Simulation summary

We ran r²SCAN+D3(BJ) on alpha-AgF2 in Pbca (+3% isotropic strain within the (001) plane) and found that its V/N is 14 Å3/atom. When unstrained AgF2 (Pbca) is measured, the volume is 13.80 Å³/atom (diffraction).